Computed values

formula, symmetry, system, theory, remark, result, experiment
Hf2CrSi6, C222, -, PBEsol+DMFT, -, largest long-lived d-shell local moment in the paramagnetic state 0.273 μB; max. instantaneous d moment 1.990 μB; quasiparticle mass enhancement factor m*/m_b 1.146, -
NbCo2Al5, "I4/mmm, #139", -, N12, -, atomic volume 13.3 A^3/atom, -
SbB3P3As, "Cm, #8", -, PBEsol, -, electronic density of states near the Fermi level (within about 0.2 eV) 0.214 states/eV per atom, -
C20H17ClN2O4, P1, at 3 GPa, DD-PBE0, -, calculated smallest valence-to-conduction band gap at the same k-point 5.028 eV, -
Cs2MoBr5I, "I4mm, #107", "biaxially strained by -2.25% in the (001) plane, cell otherwise fixed", r2SCAN, -, electronic density of states near the Fermi level (within about 0.2 eV) 0.616 states/eV per atom; spin polarization ratio near the Fermi energy 100 %; largest local magnetic moment (spin contribution) 1.800 μB, -
TaW3Se8, Pmm2, +0.8% biaxial strain in the (010) plane, r²SCAN+D3(BJ), -, calculated energy band gap 0.00 eV, -
Ru2GeSi, "P21, #4", "biaxially strained by +2.4% in the (010) plane, cell otherwise fixed", PBEsol, -, strain energy per atom 20.34 meV atom⁻¹; mean in-plane stress (negative in compression) 9.620 GPa, -
SnPt3S8, C2/m, -2.4% biaxial strain in the (100) plane, LDA, -, effective mass of electrons 0.41 m0, -
LaCoPb, "P4/nmm, #129", -, PBEsol, -, density ρ 9.331 g cm⁻³; average nearest-neighbor distance 2.803 Å; lattice constant a 4.558 Å; cell length c 6.938 Å; mean Pb-site bond distance (CN = 4) 2.694 Å, -
Ca3RuFe2O9, "P4/mmm, #123", -, SevenNet-0 (machine-learned potential), -, bulk modulus B 135 GPa, -
Ag2CuSn, P4/mmm, -, r2SCAN, -, electronic density of states near the Fermi level (within about 0.2 eV) 0.287 states/eV per atom; average Fermi velocity 11.60 10⁵ m/s; G_Hill 26.26 GPa; E_VRH 72.34 GPa; stiffness matrix element C11 124.0 GPa; stiffness matrix element C12 96.80 GPa, -
CaAlNO, Pca21, -, r2SCAN, -, atomic volume 13.2 A^3/atom, -
InSiTe3, "P-31m, #162", +1.5% shear deformation between [11-20] and [1-100], rev-vdW-DF2, -, calculated smallest valence-to-conduction band gap at the same k-point 0.543 eV, -
La2Pd4P3, "I-4m2, #119", -, PBEsol, -, atomic volume 18.3 A^3/atom, -
PtNO2F6, Cmmm, -, MN15-L, -, electronic density of states near the Fermi level (within about 0.2 eV) 0.506 states/eV per atom; spin polarization ratio near the Fermi energy -97.36 %; largest local magnetic moment (spin contribution) 0.502 μB, -
LiAlPb2O6, "P-31m, #162", -, LAK, -, calculated energy band gap 0.40 eV, -
R-diniobium pentoxide, "C2/m, #12", "(010) biaxial strain, ε = +1%", HSE06, -, longest center-to-vertex distance in the O coordination polyhedron 2.211 Å; strain perpendicular to the (010) plane -0.661 %, -
CdPbO2, Pmm2, at 8 GPa, CHGNet 0.3.0+D3(BJ) (machine-learned potential), -, atomic volume 14.7 A^3/atom, -
Ba3CdO4, Amm2, -, PBEsol, -, formation energy -2.19 eV/atom, -
BaZrF6, Fm-3m, -0.75% biaxial strain in the (110) plane, HSE06, -, calculated smallest valence-to-conduction band gap at the same k-point 9.182 eV; median photon energy hν for optical transitions 14.84 eV; strain energy per atom 0.887 meV atom⁻¹; mean in-plane stress (negative in compression) -0.512 GPa, -
MgCu2SnS4, "P-42m, #111", -, HSE06, -, atomic volume 20.8 A^3/atom, -
Mo2STe3, P3m1, "+3% biaxial strain in the (0001) plane, other dimensions held", rev-vdW-DF2, -, average nearest-neighbor distance 2.660 Å; shortest S–X distance (X in the first shell) 2.489 Å; longest center-to-vertex distance in the S coordination polyhedron 2.489 Å, -
VMo2TaSe8, "P3m1, #156", -, r²SCAN+rVV10, -, magnetization M 0.14 μB per atom, -
Ta2Ti5, "C2/m, #12", -, mBEEF, -, electronic density of states near the Fermi level (within about 0.2 eV) 1.638 states/eV per atom, -
InCo2AsP, "Fmm2, #42", fixed MgCo2AsP cell, PBEsol, -, average nearest-neighbor distance 2.329 Å; mean In-site bond distance (CN = 16) 2.977 Å, -
CsLuCl2Br2, R3m, -, AM05, doubtful, effective mass of electrons 1.66 m0, -
RuVO3, R-3, -, SevenNet-0 (machine-learned potential), -, stiffness matrix element C11 187.1 GPa; stiffness matrix element C12 198.1 GPa; stiffness matrix element C13 181.1 GPa; stiffness matrix element C33 250.4 GPa; stiffness matrix element C44 36.50 GPa, -
Ta7W, "C2/m, #12", +2.25% shear deformation between [010] and [001], EAM (force field), -, strain energy per atom 2.566 meV atom⁻¹; τ 2.067 GPa, -
trinickel carbide, "R-3c, #167", -, PET-OMat-S (machine-learned potential), -, atomic volume 9.8 A^3/atom, -
magnesium monoxide, "Fm-3m, #225", -, LDA, -, atomic volume 9.2 A^3/atom, volume 9.34 Å³/atom (diffraction)
Sc2Y2GaN5, "R-3m, #166", fixed Sc2In2GaN5 cell, PET-OMat-S (machine-learned potential), -, G_Hill 111.8 GPa; E_VRH 286.0 GPa; stiffness matrix element C11 376.0 GPa; stiffness matrix element C12 150.4 GPa; stiffness matrix element C13 121.7 GPa; stiffness matrix element C33 398.9 GPa, -
Cu2CdSiSe2Te2, "C2, #5", -, HSE06, -, shortest Te–X distance (X in the first shell) 2.524 Å; longest center-to-vertex distance in the Te coordination polyhedron 2.830 Å, -